First-principles data

With LDA, we obtain for Sr2ZrSnO6 (Fm-3m, no. 225) a v_L (polycrystal) of 7.135 km s⁻¹, a transverse elastic wave velocity in the polycrystal of 4.015 km s⁻¹ and a Debye temperature derived from elastic moduli of 559.7 K.
Measurements on AlP (F-43m) find a Debye temperature of 687 K (300 K). Calculations on zinc-blende aluminium phosphide with PBEsol yield a v_L (polycrystal) of 7.933 km s⁻¹, a transverse elastic wave velocity in the polycrystal of 4.406 km s⁻¹ and a Debye temperature derived from elastic moduli of 533.6 K.
Calculations on In6P3SbAs2 (P31m) with PET-OMAD-S+D3(BJ) (machine-learned potential) yield a v_L (polycrystal) of 4.152 km s⁻¹, a transverse elastic wave velocity in the polycrystal of 2.123 km s⁻¹ and a Debye temperature derived from elastic moduli of 236.4 K.
Calculations on Ag4BrCl3 (P-43m) with GFN1-xTB (tight binding) yield a v_L (polycrystal) of 3.248 km s⁻¹, a transverse elastic wave velocity in the polycrystal of 1.099 km s⁻¹ and a Debye temperature derived from elastic moduli of 121.7 K.
With GFN1-xTB (tight binding), we obtain for Ge7Sn2Si (Imm2) a v_L (polycrystal) of 4.697 km s⁻¹, a transverse elastic wave velocity in the polycrystal of 2.494 km s⁻¹ and a Debye temperature derived from elastic moduli of 282.3 K.
With PET-MAD-S 1.6+D3(BJ) (machine-learned potential), we obtain for Al2B3As3P2 (Cm, no. 8) a v_L (polycrystal) of 7.227 km s⁻¹, a transverse elastic wave velocity in the polycrystal of 4.393 km s⁻¹ and a Debye temperature derived from elastic moduli of 576.3 K.
With SevenNet-l3i5 (machine-learned potential), we obtain for TiNiSi (F-43m, no. 216) a v_L (polycrystal) of 7.093 km s⁻¹, a transverse elastic wave velocity in the polycrystal of 3.251 km s⁻¹ and a Debye temperature derived from elastic moduli of 449.3 K.
With GFN1-xTB (tight binding), we obtain for zinc-blende Sn0.5Ge0.5 a v_L (polycrystal) of 4.128 km s⁻¹, a transverse elastic wave velocity in the polycrystal of 2.023 km s⁻¹ and a Debye temperature derived from elastic moduli of 222.1 K.
Calculations on MgSiAsP (I2_12_12_1, no. 24) with r2SCAN+rVV10 yield a v_L (polycrystal) of 6.294 km s⁻¹, a transverse elastic wave velocity in the polycrystal of 3.377 km s⁻¹ and a Debye temperature derived from elastic moduli of 401.2 K.
With PET-MAD-S 1.6 (machine-learned potential), we obtain for In2Ga2As2SbP (Pm, no. 6) a v_L (polycrystal) of 4.303 km s⁻¹, a transverse elastic wave velocity in the polycrystal of 2.427 km s⁻¹ and a Debye temperature derived from elastic moduli of 270.5 K.
With PET-OMat-S (machine-learned potential), we obtain for LuNiZnIn (F-43m, no. 216) a v_L (polycrystal) of 3.714 km s⁻¹, a transverse elastic wave velocity in the polycrystal of 1.851 km s⁻¹ and a Debye temperature derived from elastic moduli of 237.6 K.
Calculations on InGaAlBSb4 (Cm, no. 8) with PET-MAD-S 1.6 (machine-learned potential) yield a v_L (polycrystal) of 4.228 km s⁻¹, a transverse elastic wave velocity in the polycrystal of 2.410 km s⁻¹ and a Debye temperature derived from elastic moduli of 264.1 K.
As measured, GaN (P63mc) has a longitudinal speed of sound of 7.8 km/s (from the single-crystal elastic constants), a transverse speed of sound of 4.44 km/s (from the single-crystal elastic constants) and a Debye temperature of 600 K (298 K). Calculations on zinc-blende GaN (F-43m) with PET-MAD-S 1.6 (machine-learned potential) yield a v_L (polycrystal) of 7.415 km s⁻¹, a transverse elastic wave velocity in the polycrystal of 4.243 km s⁻¹ and a Debye temperature derived from elastic moduli of 624.1 K.
With PBEsol, we obtain for Ni3RuAl4 (Im-3m, no. 229) a v_L (polycrystal) of 6.644 km s⁻¹, a transverse elastic wave velocity in the polycrystal of 3.464 km s⁻¹ and a Debye temperature derived from elastic moduli of 502.2 K.
With MACE-MPA-0 (machine-learned potential), we obtain for rock-salt yttrium bismuthide (Fm-3m, no. 225) a v_L (polycrystal) of 3.455 km s⁻¹, a transverse elastic wave velocity in the polycrystal of 1.985 km s⁻¹ and a Debye temperature derived from elastic moduli of 206.8 K.
As measured, Ru (P63/mmc) has a longitudinal speed of sound of 6.75 km/s (single crystal) and a Debye temperature of 555 K (compiled low-temperature limit). As measured, Ru (hcp, P63/mmc) has a transverse speed of sound of 3740 m/s. With PET-OMat-S (machine-learned potential), we obtain for Ru (ruthenium metal) (Fm-3m, no. 225) a v_L (polycrystal) of 6.502 km s⁻¹, a transverse elastic wave velocity in the polycrystal of 3.688 km s⁻¹ and a Debye temperature derived from elastic moduli of 508.6 K.